DFT results

Compound & Space group & System & Method & Remark & Volume [Å³/atom] & experiment \\
\hline
gallium phosphide & R-3m & biaxial ε$_{∥}$ = -0.5%, (11-20) plane & GFN1-xTB (tight binding) & - & 23 & unstrained GaP (F-43m): volume = 20.24 Å³/atom (diffraction) \\
InSnTe2 & P4/mmm & -0.5% biaxial strain in the (001) plane & MACE-MPA-0 (machine-learned potential) & - & 32 & - \\
CdSn2ZnO4 & Pmm2 & at 6 GPa & r²SCAN+D3(BJ) & - & 15 & - \\
VNbC$_{2}$ & P-6m2 & P = 10 GPa & PET-OMat-S (machine-learned potential) & - & 10 & - \\
hcp Pd & P63/mmc & - & DFT (PBEsol) & - & 15 & Pd (Fm-3m): volume = 14.75 Å³/atom (diffraction) \\
bcc tungsten & - & - & DFT (PBE) & - & 16 & volume = 15.85 Å³/atom (diffraction) \\
TiTaSi$_{2}$ & P-6m2 & biaxial ε$_{∥}$ = -3.6%, (010) plane & DFT (PBEsol) & - & 15 & - \\
TaWC$_{2}$ & P3m1 & - & DFT (PBE) & - & 14 & - \\
Zn$_{6}$S$_{5}$Se & P3m1 & biaxial ε$_{∥}$ = +1.5%, (0001) plane & DFT (PBEsol) & - & 20 & - \\
WMo$_{3}$S$_{8}$ & Imm2 & biaxial ε$_{∥}$ = -1%, (010) plane & PBE+D3(BJ) & - & 17 & - \\
CuPt-ordered InGaSb$_{2}$ & - & biaxial ε$_{∥}$ = +1.2%, (0001) plane & TPSS & - & 33 & - \\
L10 GaMn & - & - & r²SCAN+rVV10 & not the ground state; doubtful: it relaxed to a cell whose proportions differ from the given one's by over 8% & 15 & - \\
YIn5N6 & P-3m1 & - & DFT-LDA & - & 13 & - \\
Co3NiGe4 & R3 & - & PET-OMAD-S (machine-learned potential) & - & 12 & - \\
IrCu3Al8 & C222 & - & r2SCAN meta-GGA & - & 15 & - \\
Fe$_{3}$Co$_{2}$Ni & Cmmm & ε_[100] = -3%, uniaxial & PET-OMat-S (machine-learned potential) & - & 11 & - \\